monoclinic As1 Cs1 Ge5 La12 O13 Zn6 in P2_1/m
functional: HSE06
calculated energy band gap: 0.44 eV

tetragonal Ni1 Pb1 in P4/nmm
functional: r²SCAN
calculated energy band gap: 0.00 eV

orthorhombic La10 O21 Zn6 in Fmm2
functional: r²SCAN+U
calculated energy band gap: 1.41 eV

triclinic Ge8 Hf1 Se24 Si3 in P1
functional: HSE06
calculated energy band gap: 2.14 eV

cubic Mg7 Pb1 S8 in F-43m
functional: HSE06
calculated energy band gap: 2.21 eV

V2O3(SO4)2 in C2
functional: HSE06
calculated energy band gap: 2.54 eV

AlVO4 in Cmcm
functional: GW (G0W0@r²SCAN)
calculated energy band gap: 5.57 eV

tetragonal Ga1 Li1 S2 in I-42d
functional: DD-RSH-CAM with spin-orbit coupling
calculated energy band gap: 5.07 eV
expt.: Ga1 Li1 S2 (orthorhombic Pna21): band gap = 4.15 eV (single crystal, optical absorption)

Cd5(BO3)2F4 in P21/c
functional: HSE06
calculated energy band gap: 3.54 eV

trigonal Ca1 Cd1 F6 Pb1 in P-3m1
functional: r²SCAN+rVV10
calculated energy band gap: 3.49 eV

cubic At1 Rb1 in Pm-3m
functional: HSE06
calculated energy band gap: 3.38 eV

ZnSbO3F in Cm
functional: r²SCAN+rVV10
calculated energy band gap: 1.87 eV

Zn6Ti13O32 in R3
functional: r²SCANh
calculated energy band gap: 4.47 eV

ScAlN2 in P3m1
functional: HSE06
calculated energy band gap: 4.09 eV

two-layer pseudowollastonite (CaSiO3) in C2/c
functional: DD-r²SCANH
calculated energy band gap: 8.65 eV

calcite-type InBO3 in R-3c
functional: DD-r²SCANH with spin-orbit coupling
calculated energy band gap: 6.28 eV
expt.: band gap = 5.4 eV (powder)

orthorhombic As1 Mg6 N2 P1 in Pmn2_1
functional: HSE06
calculated energy band gap: 2.32 eV

rhombohedral Ca3 Li1 O6 Ru1 in R-3c
functional: r²SCAN
calculated energy band gap: 1.55 eV

Ag2HgSiSe3S in Cm
functional: HSE06
calculated energy band gap: 1.22 eV

GaMo4S8 in F-43m
functional: HSE06
calculated energy band gap: 1.00 eV

LuYAl2O6 in P21/m
functional: HSE06
calculated energy band gap: 7.65 eV

orthorhombic Al1 Cu1 Ga1 H1 O4 in Pmn2_1
functional: HSE06
calculated energy band gap: 3.47 eV

cubic Ag1 Ca2 Sb1 in Fm-3m
functional: HSE06 with spin-orbit coupling
calculated energy band gap: 0.07 eV

orthorhombic Hf1 O5 Y2 in Pnma
functional: r²SCAN
calculated energy band gap: 4.29 eV

rhombohedral Ca2 Mg4 N4 O5 Sr5 in R3m
functional: HSE06
calculated energy band gap: 3.08 eV

monoclinic Cu2 S4 Sc1 Y1 in Pm
functional: DD-r²SCANH with spin-orbit coupling
calculated energy band gap: 1.90 eV

CuAlSi2P4 in P-42m
functional: HSE06
calculated energy band gap: 1.22 eV

cubic As8 Ni9 in Fm-3m
functional: r²SCAN+rVV10
calculated energy band gap: 0.00 eV

trigonal Cd1 Ga1 N1 O1 in P-3m1
functional: HSE06
calculated energy band gap: 0.94 eV

tetragonal B1 Na1 O5 Si1 Zn1 in I4
functional: HSE06
calculated energy band gap: 5.25 eV

CeThO4 in I41/amd
functional: HSE06
calculated energy band gap: 3.50 eV

cubic Ag7 Te4 in P4_332
functional: r²SCAN+rVV10
calculated energy band gap: 0.00 eV